Calculated properties

LiLu (Pm-3m), on the lattice of LuAu | PET-MAD-S 1.6 (machine-learned potential) | B_0: 83 GPa
beta-cristobalite O2Si (I-42d), at 2 GPa | HSE06@PBE | calculated smallest valence-to-conduction band gap at the same k-point: 7.961 eV; vs experiment: O2Si (P42/mnm) at ambient pressure: optical gap = 8.75 eV (single crystal, 290 K, optical absorption threshold)
BGeLiO4 (I-4), at 1.5 GPa | GW (G₀W₀@PBE) | calculated band-gap energy: 7.59 eV
MgZnSe2 (R-3m), +2% biaxial strain in the (0001) plane | GLLB-SC | calculated smallest valence-to-conduction band gap at the same k-point: 1.425 eV
AuPd2Sn (P-6m2) | r²SCAN+SOC | average DOS within approximately ±0.2 eV of the Fermi level: 0.309 states/eV per atom | average Fermi velocity: 6.865 10⁵ m/s
AlB2-type ZrB2 (P6/mmm) | GGA-PBEsol | C33: 450.6 GPa | C44: 263.7 GPa | highest Γ-point phonon frequency of the simulation cell: 782.8 1/cm | Hill-averaged Poisson ratio: 0.135 | isotropic aggregate V_P: 9.623 km/s | polycrystalline transverse sound velocity: 6.253 km/s; vs experiment: C33 = 436.1 GPa (single crystal, 300 K), C44 = 247.5 GPa (single crystal, 300 K), Poisson's ratio = 0.135 (single crystal, 300 K, rectangular parallelepiped resonance)
rock-salt MgSe (Fm-3m) | GW (G₀W₀@PBE) | calculated smallest valence-to-conduction band gap at the same k-point: 3.934 eV; vs experiment: MgSe (zincblende, F-43m): band gap = 4.0 eV
NiSe (P63/mmc), on the lattice of NiS | PET-OMat-S (machine-learned potential) | C44: 51.41 GPa | Hill-averaged Poisson ratio: 0.450 | isotropic aggregate V_P: 5.492 km/s | polycrystalline transverse sound velocity: 1.659 km/s | Debye temperature from elastic constants: 237.3 K
Be2C (Fm-3m) | GGA-PBEsol | calculated smallest valence-to-conduction band gap at the same k-point: 4.132 eV
BGaP2 (P-4m2) | r²SCAN+D3(BJ) | CBM effective mass: 0.25 mₑ
GaAl2N3 (P3m1), -2% biaxial strain in the (0001) plane | HSE | calculated band-gap energy: 4.16 eV; vs experiment: GaAl2N3 (alloy, P63mc): band gap = 4.87 eV (film, optical transmittance and reflectance)
hexagonal CdTe, at 3 GPa | GGA-PBEsol | C33: 84.74 GPa | C44: 9.77 GPa | Hill-averaged Poisson ratio: 0.399 | isotropic aggregate V_P: 3.386 km/s | polycrystalline transverse sound velocity: 1.386 km/s | Debye temperature from elastic constants: 146.9 K; vs experiment: CdTe (F-43m) at ambient pressure: Poisson's ratio = 0.4, Debye temperature = 160.8 K (from elastic constants, limit T to 0 K); CdTe (zincblende, F-43m) at ambient pressure: longitudinal speed of sound = 3.4 km/s (300 K), transverse speed of sound = 1.7 km/s (300 K)